Computed values

Compound	Symmetry	Case	Method	Remark	Result	measured
MoTe4W	P-6m2, #187	biaxially strained by +1% in the (0001) plane	rev-vdW-DF2	-	calculated bandgap 0.7 eV	-
Br2GeI2Sn	R3m, #160	-	LDA	-	mh* (harmonic average over directions) 0.778 m_e	-
S3Se3Sn2Ti	P3m1, #156	biaxially strained by +0.8% in the (0001) plane	PBE+D3(BJ)	-	E(ε) − E(0) 1.057 meV atom⁻¹; average in-plane stress (tensile positive) 1.098 GPa	-
CoAgCu2	R3m	-	EAM (force field)	without LO-TO splitting	maximum zone-center phonon frequency (no LO-TO splitting) 260 cm⁻¹	-
AlC2Nb	P63mc, #186	-	r2SCAN	-	ΔEf -0.1 eV per atom	-
O6Pb2SnTi	P4mm, #99	input geometry with Cm symmetry	MACE-MPA-0 (machine-learned potential)	-	ΔEf -2.0 eV per atom	-
GaAl2As3	P-3m1	-	HSEsol	-	calculated bandgap 0.0 eV	-
CoFe2Ge2Mn	P3m1, #156	-	vdW-DF-cx	-	magnetic moment per atom 0.7 μB/atom	-
Sr2MgOsO6	Fm-3m	+4.5% shear strain between [110] and [001]	PBE	-	magnetic moment per atom 0.2 μB/atom	-
Cd4HgTe6Zn	Pm, #6	ε = +2.25% along [010], all other strain components zero	HSE06@PBE	-	calculated minimum direct band gap 1.020 eV	-
Sn4S3Se5	Cm	-2% biaxial strain in the (100) plane	LDA	-	calculated minimum direct band gap 0.581 eV	-
Br2Pb	Cmce, #64	-	GW (G0W0 from LDA)	doubtful: a label or description may not fit the structure that was computed	calculated minimum direct band gap 3.824 eV	Br2Pb (Pnma): band gap = 4.1 eV (8 K, two-photon excitation spectroscopy)